Sm3GaO6 (Cmc21): theory against experiment

### Volume
| source | value | notes |
|---|---|---|
| r²SCAN | 14.25 Å³/atom | calculated |
| HSE06 | 14.23 Å³/atom | calculated |
| r²SCAN+rVV10 | 14.11 Å³/atom | calculated |
| experiment | 14.28 Å³/atom | diffraction |